Calculated properties

## TaZn3 (space group Pm-3m)
MACE-MPA-0 (machine-learned potential) results
formation energy: -0.06 eV/atom

## Na2LiBi3S6 (space group P2/m)
GGA-PBE results
computed band gap: 0.00 eV

## cubic CsPbBr3 (space group Pm-3m), -3% uniaxial strain along [110]
GGA-PBEsol results
energy relative to the unstrained cell: 1.704 meV/atom
uniaxial stress, positive in tension: -0.441 GPa

## In2Ga2SSe3 (space group P3m1), at 0.5 GPa
GW (G0W0 from PBE) results
computed smallest direct gap: 1.404 eV

## W2MoO9 (space group Cmmm), +3% biaxial strain in the (001) plane, other dimensions held
GGA-PBEsol results
energy relative to the unstrained cell: 35.02 meV/atom
mean in-plane stress, positive in tension: 12.40 GPa

## ordered W0.5Mo0.5 (space group R3), +0.5% uniaxial strain along [1-100]
PET-OMat-S (machine-learned potential) results
energy relative to the unstrained cell: 0.330 meV/atom
uniaxial stress, positive in tension: 1.256 GPa

## Na2AgAl3O6 (space group C2/c)
GGA-PBEsol results
electron effective mass: 0.40 m_e

## Li3N (space group P6/mmm)
GGA-PBE results
computed smallest direct gap: 1.173 eV

## Pb2ZrHfO6 (space group R3m), +1.6% uniaxial strain along [0001]
HSE06@PBE results
computed band gap: 4.14 eV

## wolframite-type NiWO4, +3% uniaxial strain along [100]
BLYP results
remark: not the ground state
magnetic moment: 0.33 μB/atom

## ZrNiSi2 (space group Pmn21), -1% biaxial strain in the (010) plane
MACE-MPA-0 (machine-learned potential) results
volume: 14.2 Å³/atom

## PdNi (space group P-6m2)
GGA-PBEsol results
density of states within about 0.2 eV of the Fermi level: 1.997 states/eV per atom
mean Fermi velocity: 2.024 10⁵ m/s
spin polarisation near the Fermi level: -83.15 %
largest spin moment on one atom: 0.875 μB

## HfTa2Nb2C5 (space group R-3m), -1.5% biaxial strain in the (0001) plane
GGA-PBE results
computed band gap: 0.00 eV

## CuAl3 (space group R-3m)
GGA-PBEsol results
mean Fermi velocity: 10.19 10⁵ m/s

## NaGaSSe, nanosheet
BLYP results
remark: doubtful
work function: 5.25 eV

## PbBi2RuO6 (space group R32), at 6 GPa
r²SCAN results
hole mass (harmonic mean over directions): 1.365 m_e
largest spin moment on one atom: 1.413 μB

## Zr2Ti2Pt3Si5 (space group C2)
GGA-PBEsol results
density of states within about 0.4 eV of the Fermi level: 0.616 states/eV per atom

## fcc Ag, at 3 GPa
CHGNet 0.3.0 (machine-learned potential) results
volume: 17.3 Å³/atom
measured: Ag (Fm-3m) at ambient pressure: volume 17.05 Å³/atom (293 K, diffraction)

## GeZrN2 (space group P-6m2)
GGA-PBEsol results
mean Fermi velocity: 2.595 10⁵ m/s

## Ti5SiN8 (space group R-3m)
GGA-PBE results
electron effective mass: 0.37 m_e

## H2ZrTeO6 (space group R-3), at 16 GPa
HSE06@PBE results
computed band gap: 5.04 eV

## WMo3S6Se2 (space group Pmm2)
GFN1-xTB (tight binding) results
remark: doubtful: it relaxed to a cell whose proportions differ from the given one's by over 8%
lowest optical phonon at the zone centre (negative if imaginary): 20.53 cm⁻¹

## ScSbS3, nanosheet
PBEsol+SOC results
remark: doubtful
electron affinity: 4.26 eV

## 2H-CuInO2, +3.6% biaxial strain in the (0001) plane, other dimensions held
r2SCAN+D3(BJ) results
computed smallest direct gap: 0.957 eV

## CuLi2Sb (space group Fm-3m), on the lattice of NaLi2Sb
GGA-PBEsol results
remark: without LO-TO splitting
highest zone-center phonon: 245 cm-1

## PbSi5C6 (space group P3m1)
GFN1-xTB (tight binding) results
hole mass (harmonic mean over directions): 1.496 m_e

## Ti2TaPd3Ge3 (space group Amm2), +1.5% biaxial strain in the (100) plane
GGA-PBEsol results
density of states within about 0.2 eV of the Fermi level: 0.525 states/eV per atom

## ZrRu3Si2Ge2 (space group Pm)
r²SCAN results
formation energy: -0.36 eV/atom

## TiVSi2 (space group Immm)
GGA-PBEsol results
density of states within about 0.2 eV of the Fermi level: 0.635 states/eV per atom
mean Fermi velocity: 4.108 10⁵ m/s

## Cu4Mn4PAs3 (space group Amm2), +1% biaxial strain in the (001) plane
GGA-PBEsol results
remark: not the ground state; doubtful
lattice constant a: 3.523 Å
lattice constant b: 7.134 Å
lattice constant c: 12.59 Å
shortest distance from As to its first shell of neighbours: 2.355 Å
longest distance from As to its first shell of neighbours: 2.707 Å
strain normal to the (001) plane: -0.771 %

## MnP-type CrP (space group Pnma), -3% biaxial strain in the (100) plane
GGA-PBE results
longest distance from Cr to its first shell of neighbours: 2.365 Å
strain normal to the (100) plane: 2.351 %

## TaTiRu2Co2 (space group Imm2), -1.5% biaxial strain in the (010) plane
GGA-PBEsol results
density of states within about 0.2 eV of the Fermi level: 1.192 states/eV per atom
energy relative to the unstrained cell: 8.621 meV/atom
mean in-plane stress, positive in tension: -6.538 GPa